According to GFN1-xTB (tight binding), Ga3ScO6 [R32, rhombohedral] has a VRH shear modulus G of 36.75 GPa, a Hill Young's modulus EH of 100.9 GPa, a highest Γ-point phonon frequency of the simulation cell of 590.4 1/cm, a ΔE relative to the R3 ordered structure (50% unlike pairs) of 41.28 meV per atom, a νH of 0.372 and a speed of sound (longitudinal, polycrystalline) of 5.613 km s⁻¹.
When unstrained Ba2LaNbO6 (C2/m) is measured, the volume is 15.61 Å³/atom (300 K, diffraction). According to DFT (r2SCAN), Ba2LaNbO6 [C2/m, monoclinic] (under biaxial strain of -0.75% in the (010) plane) has a cell volume per atom of 16 Å³/atom.
In the lab, PbF2 (Fm-3m) shows a band gap of 5.0 eV (cubic). At the HSE06@PBE level, PbF2 [Fm-3m] shows a calculated Eg^dir of 5.817 eV.
At the r2SCAN+rVV10 level, Y2F3Cl3 [P-6m2] shows a formation enthalpy of -3.2 eV per atom.
According to PBE+rVV10L, a nanosheet of In6TeSSe4 (uniaxial strain of +3.2% in the sheet plane, transverse to the shortest primitive vector, no Poisson relaxation) (remark: doubtful) has a VBM depth below vacuum of 5.8 eV.
At the DFT-PBEsol level, Mn3Co3Sn2 [P4mm, tetragonal] (remark: not the ground state) shows a cell length a of 3.823 Å, a c-axis lattice parameter of 7.187 Å, a density of 9.153 g/cm^3 and a ⟨dNN⟩ of 2.580 Å.
At the LAK level, Sn2TeO5 [C2/c, monoclinic] (remark: doubtful: it includes the strain energy of another functional's geometry) shows a formation enthalpy of -1.3 eV per atom.
According to EAM (force field), MgAgCu [Imma] (-1% uniaxial strain along [010]) has a cell volume per atom of 17 Å³/atom.
At the DFT (r2SCAN) level, MgIn2HfO6 [P-3m1, trigonal] (+2.25% strain along the [11-20] axis, no transverse cell relaxation) shows a ⟨dNN⟩ of 2.094 Å, a minimum first-shell distance around Mg of 2.231 Å and a maximum first-shell Mg–neighbour separation r_max of 2.286 Å.
At the WC level, a nanosheet of Ga4TeSeS2 (strained +2% along both in-plane axes) shows a calculated Eg of 1.3 eV.
As measured, unstrained ZrTiO4 (alloy, Pbcn) has a band gap of 3.65 eV (diffuse reflectance at room temperature). At the DFT (r2SCAN) level, ZrTiO4 [Pmma, orthorhombic] (-4.5% biaxial (001) strain at constant perpendicular cell length) shows a calculated Eg of 2.7 eV.
According to PET-MAD-S 1.6 (machine-learned potential), SnSe2O6 [Pa-3, cubic] (-0.75% [001] uniaxial strain) has a cell volume per atom of 15 Å³/atom.